DFT results

Task: estimate the DFT (r2SCAN) result for Ta2NbWC4 [P-6m2] (-1% biaxial strain in the (0001) plane).
Answer: perpendicular strain ε⊥ along the (0001) normal 0.352 %

In the lab, PdGe (Pnma) shows a volume of 15.75 Å³/atom (diffraction).
Q: What does DFT (PBE) give for PdGe [P213, No. 198]?
A: The mean atomic volume is 16 Å^3/atom.

Task: estimate the DFT (PBEsol) result for WMoN2 [Cm] (remark: doubtful: it includes the strain energy of another functional's geometry).
Answer: E_f -0.5 eV/atom

Measurements on AlGaO3 (alloy, R-3c) find a band gap of 6.45 eV (film, XPS energy-loss onset).
Task: estimate the rev-vdW-DF2 result for AlGaO3 [Cm, No. 8] (+3% axial strain along [001] at fixed cross-section).
Answer: theoretical direct band gap 3.060 eV

Task: estimate the PBE+D3(BJ) result for V2Mo2S5Se3 [P3m1, No. 156] (+0.8% uniaxial deformation along [1-100]).
Answer: average DOS within approximately ±0.4 eV of the Fermi level 0.272 states/eV per atom, spin polarization near the Fermi level -18.58 %, max. atomic spin moment ms 0.778 Bohr magnetons, total energy per atom referenced to zero strain 0.594 meV per atom and uniaxial stress (+ tensile, − compressive) 1.392 GPa

Q: What does MACE-MPA-0 (machine-learned potential) give for SnC [P63/mmc] (remark: doubtful: it relaxed to a cell whose proportions differ from the given one's by over 8%)?
A: The single-crystal elastic constant C44 is 61.71 GPa.

Q: What does DFT (PBEsol) give for a 2D sheet of SnO2 (uniaxial ΔL/L0 = +1% along the in-plane direction orthogonal to a shortest lattice vector)?
A: The total energy per atom referenced to zero strain is 1.045 meV per atom and the 2D uniaxial stress σ (positive in tension) is 1.230 N/m.

Q: What does r2SCAN+D3(BJ)-ATM give for GaTiLa2O6 [P4/mmm, No. 123] (under 10 GPa pressure) (remark: doubtful)?
A: The electronic DOS g(EF) is 0.273 states/eV per atom and the spin polarization near the Fermi level is 67.06 %.

Q: What does PET-MAD-S 1.6 (machine-learned potential) give for Mo5W3N8 [Cm, No. 8] (+2% (001) biaxial strain)?
A: The total energy per atom referenced to zero strain is 10.78 meV per atom and the average in-plane normal stress (+ tensile, − compressive) is 8.394 GPa.

Task: estimate the DFT (PBE) result for anti-Ruddlesden-Popper Sr4Sb2O.
Answer: elastic Debye temperature θD 255.6 K

Q: What does DFT (PBEsol) give for In4P3As [R3m, No. 160] (under +2.25% shear between [1-100] and [0001])?
A: The average nearest-neighbor distance is 2.554 Å, the minimum first-shell coordination distance d_min of In is 2.545 Å and the d_max from In to its first coordination shell is 2.630 Å.

Q: What does DFT (PBE) give for Ge3SiO8 [Immm, No. 71] (-2.4% uniaxial deformation along [100])?
A: The theoretical direct band gap is 2.223 eV.

Task: estimate the revPBE result for SnInCu6 [P4/mmm, No. 123].
Answer: E_f 0.1 eV/atom

Q: What does PBE+D3(BJ) give for Pd2Te2SeS [P3m1] (P3m1 order with 25% unlike pairs)?
A: The theoretical band gap Eg is 0.0 eV.

Task: estimate the r2SCAN+rVV10 result for SbTaC2 [P3m1].
Answer: average DOS within approximately ±0.4 eV of the Fermi level 0.213 states/eV per atom

Q: What does DFT (PBEsol) give for PbFe2TiO6 [R3] (remark: doubtful)?
A: The hole conductivity effective mass (directional harmonic mean) is 4.029 m₀.